Computed values

1. ordered Mg<sub>0.2</sub>Hg<sub>0.2</sub>Zn<sub>0.6</sub>Te [R3m, rhombohedral]: MACE-MPA-0 (machine-learned potential) cell volume per atom 32 Å^3/atom
2. silver mercury gallium sulfide (AgHg<sub>2</sub>GaS<sub>4</sub>) [I-42m, tetragonal], +2% biaxial strain in the (001) plane: DFT (PBEsol) cell volume per atom 23 Å^3/atom
3. ordered Hf<sub>0.5</sub>Zr<sub>0.5</sub>O<sub>2</sub> [P2<sub>1</sub>/c, monoclinic]: DFT (r2SCAN) cell volume per atom 13 Å^3/atom
4. lead selenide (PbSe<sub>2</sub>) [Pa-3, cubic], +2.4% biaxial strain in the (111) plane: GFN1-xTB (tight binding) cell volume per atom 28 Å^3/atom
5. lanthanum phosphide (La<sub>3</sub>P<sub>2</sub>) [C2/m, monoclinic]: DFT (r2SCAN) cell volume per atom 32 Å^3/atom
6. titanium sulfide (TiS<sub>2</sub>) [R3m, rhombohedral]: GFN1-xTB (tight binding) (remark: doubtful: it relaxed to a cell whose proportions differ from the given one's by over 8%) cell volume per atom 17 Å^3/atom; vs experiment: TiS2 (C2/m): volume = 39.12 Å³/atom (diffraction)
7. InGaSTe [P-3m1]: DFT-LDA cell volume per atom 27 Å^3/atom
8. Al<sub>3</sub>Ga<sub>2</sub>N<sub>4</sub>As [R3m, rhombohedral]: SevenNet-l3i5 (machine-learned potential) (remark: doubtful: it relaxed to a cell whose proportions differ from the given one's by over 8%) cell volume per atom 12 Å^3/atom